Calculated properties

yttrium copper aluminum germanide YCu₂AlGe (I4mm, #107), pressure: 5 GPa by DFT (r2SCAN) -> cell volume per atom 16 Å³/atom
C₄H₁₂Sn (Pnma, #62) by r2SCAN+D3(BJ) -> cell volume per atom 10 Å³/atom
C10H4Cl2N2S (P-1), at 1.5 GPa by HSE06+D3 -> cell volume per atom 12 Å³/atom; vs measured: C10H4Cl2N2S (P-1) at ambient pressure: volume = 13.25 Å³/atom (299 K, diffraction)
nickel silver indium antimonide Ni₃Ag₆InSb (Cm, #8), +0.5% [010] uniaxial strain by DFT (r2SCAN) -> cell volume per atom 16 Å³/atom
B2 CuZr by EAM (force field) -> cell volume per atom 16 Å³/atom
intermetallic Sr₄PdCuZn₂ (P6̄2m, #189) by DFT (r2SCAN) -> cell volume per atom 33 Å³/atom
hafnium aluminum carbide Hf₄AlC₃ (P6₃/mmc, #194), -1% equibiaxial strain in (112̄0) by MACE-MPA-0 (machine-learned potential) -> cell volume per atom 14 Å³/atom
beta-zinc pyrovanadate, -1.5% equibiaxial strain in (001) by PET-OMat-S (machine-learned potential) -> cell volume per atom 13 Å³/atom; vs measured: unstrained Zn2V2O7 (C2/m): volume = 12.71 Å³/atom (diffraction)
ordered Hf₀.₅Zr₀.₂₅Ti₀.₂₅O₂ (C2/m, #12), +1.5% equibiaxial strain in (001) by hybrid DFT (HSE06) -> cell volume per atom 12 Å³/atom
ordered Hf₀.₅Ti₀.₅S₁.₅Se₀.₅ (Pm, #6) by rev-vdW-DF2 -> cell volume per atom 21 Å³/atom
zirconium boride Zr₂B₃ (Cmcm, #63) by HISS -> cell volume per atom 11 Å³/atom
intermetallic CaMg₅AlGa (C2/c, #15) by DFT (LDA) -> cell volume per atom 23 Å³/atom
CsRb4CuSb2 (R-3m) by DFT (PBEsol) -> cell volume per atom 39 Å³/atom
scandium gallium aluminum nitride Sc₃GaAl₂N₆ (Cm, #8), +0.8% [001] uniaxial strain by DFT (r2SCAN) -> cell volume per atom 12 Å³/atom
chromium diarsenide (P6̄m2, #187) by DFT (r2SCAN) -> cell volume per atom 17 Å³/atom
GeBi₂Te₄ (R3̄m, #166), -2.4% [112̄0] uniaxial strain by GFN1-xTB (tight binding) -> cell volume per atom 28 Å³/atom; vs measured: unstrained GeBi2Te4 (R-3m): volume = 29.61 Å³/atom (diffraction)
ordered Zn₀.₅Cd₀.₅Bi₄ (P1̄, #2) by DFT (PBEsol) -> cell volume per atom 32 Å³/atom
sodium silver thallium fluoride Na₂AgTlF₆ (R3, #146), pressure: 2.5 GPa by DFT (r2SCAN) -> cell volume per atom 14 Å³/atom
strontium lanthanum scandium oxide SrLaScO₄ (I4mm, #107) by TPSS -> cell volume per atom 15 Å³/atom
ordered HfS₀.₄Se₁.₂Te₀.₄ (P3m1, #156), +1.2% equibiaxial strain in (0001) by r2SCAN+D3(BJ) -> cell volume per atom 26 Å³/atom
4H-ZnS (P63mc) by vdW-DF-C09 -> cell volume per atom 20 Å³/atom; vs measured: volume = 19.81 Å³/atom (4-layer polytype, diffraction)
C₁₀H₃Br₂Cl₂IN₂ (P1, #1) by r2SCAN+D3(BJ) -> cell volume per atom 17 Å³/atom; vs measured: volume = 16.71 Å³/atom (110 K, diffraction)
FeO (I4/mmm) by DFT (r2SCAN) (remark: not the ground state) -> cell volume per atom 10 Å³/atom; vs measured: FeO (R-3m): volume = 10.04 Å³/atom (12 K, diffraction)
D022-type trinickel aluminide by PET-OMat-S (machine-learned potential) -> cell volume per atom 11 Å³/atom
ordered Sn₀.₂Ge₀.₈Se (C2/m, #12), -1% [100] uniaxial strain by GAM -> cell volume per atom 26 Å³/atom
ordered PtS₀.₂Se₁.₆Te₀.₂ (P3m1, #156) by rev-vdW-DF2 -> cell volume per atom 21 Å³/atom
intermetallic Hf₆CoGa₂ (P6̄2m, #189), pressure: 8 GPa by DFT (LDA) -> cell volume per atom 17 Å³/atom
intermetallic W₄Cr₃ (R3̄m, #166) by SevenNet-0 (machine-learned potential) -> cell volume per atom 15 Å³/atom
ordered Cd₀.₆Mg₀.₄Se₀.₈Te₀.₂ (Imm2, #44) by r2SCAN+D3(BJ)-ATM+SOC -> cell volume per atom 29 Å³/atom
intermetallic La₈Cu₂Ag (C2/m, #12), -2.4% equibiaxial strain in (010) by PET-OMat-S (machine-learned potential) -> cell volume per atom 30 Å³/atom
BaNa2GeSSe3 (P1) by PET-OMAD-S (machine-learned potential) -> cell volume per atom 25 Å³/atom
intermetallic Pt₇Ni₅ (Pmm2, #25) by PET-OMat-S (machine-learned potential) -> cell volume per atom 14 Å³/atom